* Ni3Sb [P63/mmc]: LDA V/N 12 Å^3/atom [measured: Ni3Sb (Pmmn): volume 13.02 Å³/atom (diffraction)]
* cubic elemental silicon (Si) [Pm-3m], -2% biaxial strain in the (111) plane: r²SCAN+D3(BJ) V/N 16 Å^3/atom [measured: unstrained Si (Fd-3m): volume 20.02 Å³/atom (diffraction)]
* GaAlNP [P3m1]: PBEsol V/N 15 Å^3/atom
* B2 RuAl [Pm-3m]: r²SCAN V/N 13 Å^3/atom [measured: volume 13.39 Å³/atom (diffraction)]
* monoclinic GeTe2O6 [P2_1/c]: MACE-MPA-0 (machine-learned potential) V/N 16 Å^3/atom [measured: volume 14.81 Å³/atom (293 K, diffraction)]
* BaVO2S [Pmm2], +1.5% uniaxial strain along [010]: PBEsol V/N 17 Å^3/atom
* rock-salt TiC [Fm-3m]: PBE V/N 10 Å^3/atom [measured: volume 10.13 Å³/atom (diffraction)]
* tetragonal Ti2GeSi [P4/mmm], at 8 GPa: PET-OMat-S (machine-learned potential) V/N 14 Å^3/atom